Ti3MoSi3Ge (No. 6) by PBEsol (remark: doubtful: it relaxed to a cell whose proportions differ from the given one's by over 8%) → volume 14.5 Å³ per atom
WMnZn (No. 40) by PBE → volume 13.3 Å³ per atom
Ti2MoAlC2 (No. 186), at a pressure of 7.5 GPa by PET-OMAD-S (machine-learned potential) → volume 11.7 Å³ per atom
PbRu2SnO6 (No. 146) by PBE (remark: doubtful: it relaxed to a cell whose proportions differ from the given one's by over 8%) → volume 12.5 Å³ per atom
Mg2MnP2O8 (No. 14) by PBE+U → volume 13.2 Å³ per atom [lab value: volume 12.46 Å³/atom (diffraction)]
CdB2CSi (Ima2), at 9 GPa by MACE-MPA-0 (machine-learned potential) → volume 12.4 Å³ per atom
TiTaO4 (No. 115) by RPBE → volume 10.9 Å³ per atom
simple cubic As by r2SCAN → volume 19.8 Å³ per atom [lab value: As (R-3m): volume 21.53 Å³/atom (diffraction)]